ullmannite-type IrBiS | r²SCAN+rVV10 | average volume per atom 19.5 A^3/atom
Rb2LaCl5 (Pnma) | DFT (r2SCAN) | average volume per atom 30.8 A^3/atom
Ru2DyB (Pnma) | DFT (r2SCAN) | average volume per atom 14.8 A^3/atom
stannite CZGeS | DFT (r2SCAN) | average volume per atom 18.5 A^3/atom
As$_{2}$OS$_{2}$ (P4/nmm, tetragonal) | vdW-DF-cx | average volume per atom 16.5 A^3/atom
Li4Ni3Ti3Sb2O16 (Cm) | r²SCAN+U | average volume per atom 10.4 A^3/atom
Mn4TbSi2 (P42/mnm) | DFT (r2SCAN) | average volume per atom 16.1 A^3/atom
CsNaS (P4/nmm) | r²SCAN+rVV10 | average volume per atom 29.5 A^3/atom [experimental value: volume 30.43 Å³/atom (diffraction)]
La2Bi4O9 (C2) | hybrid DFT (HSE06) | average volume per atom 16.9 A^3/atom
Bi$_{2}$OTe$_{2}$ (P4/nmm, tetragonal) | rev-vdW-DF2 | average volume per atom 28.5 A^3/atom
CdCu$_{2}$SiTe$_{2}$S$_{2}$ (Fmm2, orthorhombic) | DFT (r2SCAN) | average volume per atom 23.3 A^3/atom
Sn$_{2}$Hg$_{3}$Rb$_{2}$S$_{8}$ (P2$_{1}$/c, monoclinic) | r²SCAN+rVV10 | average volume per atom 29.3 A^3/atom
In$_{2}$SbP (I-42d, tetragonal) | hybrid DFT (HSE06) | average volume per atom 30.0 A^3/atom
TaSrLiF$_{8}$ (I-4, tetragonal), spin polarization neglected | r²SCAN+U | average volume per atom 13.2 A^3/atom
Cu$_{2}$SrGeSe$_{4}$ (Ama2, orthorhombic) | r²SCAN+rVV10 | average volume per atom 23.4 A^3/atom
berthierite (FeSb$_{2}$S$_{4}$) | DFT (r2SCAN) | average volume per atom 22.4 A^3/atom [experimental value: volume 21.77 Å³/atom (diffraction)]
NbLi$_{7}$O$_{6}$ (P1, triclinic) | hybrid DFT (HSE06) | average volume per atom 8.9 A^3/atom
ThY$_{4}$N$_{5}$ (I4/mmm, tetragonal) | DFT (r2SCAN) | average volume per atom 15.3 A^3/atom
InRh$_{3}$Y$_{2}$ (R-3m, rhombohedral) | DFT (r2SCAN) | average volume per atom 19.1 A^3/atom
C14 Ir$_{2}$Mg | DFT (r2SCAN) | average volume per atom 16.1 A^3/atom [experimental value: volume 16.17 Å³/atom (diffraction)]
Cu$_{3}$CaGe$_{2}$ (C2/m, monoclinic) | DFT (r2SCAN) | average volume per atom 16.6 A^3/atom
AsTe (Fm-3m) | r²SCAN+rVV10 | average volume per atom 25.4 A^3/atom
VTi$_{2}$O$_{4}$ (C2/m, monoclinic) | r²SCAN+U | average volume per atom 11.2 A^3/atom
Ti$_{16}$Ba$_{6}$Li$_{2}$O$_{39}$ (C2/m, monoclinic) | r²SCANh | average volume per atom 12.6 A^3/atom
NiAs-type palladium monotelluride | r²SCAN+rVV10 | average volume per atom 21.4 A^3/atom [experimental value: volume 21.17 Å³/atom (diffraction)]
HfSbTe (C2/m) | DFT (r2SCAN) | average volume per atom 25.1 A^3/atom
CaHgO2 (R-3m) | r²SCAN0 | average volume per atom 17.1 A^3/atom
Ti$_{5}$HfN$_{6}$ (C2/m, monoclinic) | DFT (r2SCAN) | average volume per atom 9.9 A^3/atom
Sn$_{3}$Bi$_{2}$Te$_{6}$ (R-3m, rhombohedral) | r²SCAN+rVV10 | average volume per atom 33.2 A^3/atom
Au$_{6}$CaSi$_{2}$ (R-3m, rhombohedral) | DFT (r2SCAN) | average volume per atom 19.7 A^3/atom
Mo$_{4}$Sc$_{3}$ (I4/mmm, tetragonal) | DFT (r2SCAN) | average volume per atom 18.8 A^3/atom
Th2Pd (I4/mcm) | DFT (r2SCAN) | average volume per atom 26.6 A^3/atom [experimental value: volume 26.55 Å³/atom (diffraction)]